Calculated properties

Na5Ge4Cl (P-42m) was studied in DFT (PBE), where its net moment equals 0.00 μB/atom.
Within r2SCAN meta-GGA, Li2MnF6 (I41/amd) (remark: the magnetic order is undecided) is found to have a largest atomic moment of 2.42 μB, a magnetisation of 0.00 T and a lead of parallel spins over the best other order of 0.0 meV per magnetic atom.
Within r2SCAN0, KCaB3O3F6 (P-6c2) is found to have a net moment of 0.00 μB/atom.
Within r2SCAN meta-GGA, NiIrO3 (P-1) is found to have a volume of 10.3 Å³/atom.
Experimentally, CeVO4 (I41/amd) has a density of 4730 kg/m³ (295 K). zircon-type CeVO4 was studied in r2SCAN+U, where its density equals 4.76 g/cm³ and its energy above competing phases equals -82 meV/atom.
Within DFT (PBE), Sc3CrN4 (Pm-3m) is found to have a net moment of 0.00 μB/atom.
Within HSE06 hybrid DFT, TlBa2Br5 (I4/mcm) is found to have a computed least direct gap of 4.68 eV.
Cs2BeCl4 (P21/m) was studied in r2SCAN meta-GGA, where its energy of formation equals -2.10 eV/atom.
Li2FeCrO4 (I-4m2) was studied in r2SCAN+U, where its density equals 4.42 g/cm³ and its energy above competing phases equals 18 meV/atom.
FeSbAs (P2/m) was studied in r2SCAN meta-GGA, where its largest atomic moment equals 2.12 μB, its magnetisation equals 0.09 T, its size of the spin polarisation at Fermi level equals 29 % and its lead of parallel spins over the best other order equals -18 meV per magnetic atom.
KAgMoS4 (I-4) was studied in r2SCAN meta-GGA, where its net moment equals 0.00 μB/atom.
Bi2OSe2 (P2_1/c) was studied in r2SCAN+rVV10, where its volume equals 23.5 Å³/atom.
Within r2SCAN meta-GGA, CuIrF6 (P-1) is found to have a net moment of 0.25 μB/atom.
Experimentally, Y(OH)3 (P63/m) has a volume of 8.59 Å³/atom (diffraction). Within DFT (PBE), Y(OH)3 (P63/m) is found to have a volume of 8.9 Å³/atom.
Within r2SCAN meta-GGA, Co2Si3 (P-3m1) is found to have a net moment of 0.00 μB/atom.
Cu2Fe4S7 (C2) was studied in r2SCAN meta-GGA, where its largest atomic moment equals 3.33 μB, its magnetisation equals 0.00 T and its lead of parallel spins over the best other order equals -471 meV per magnetic atom.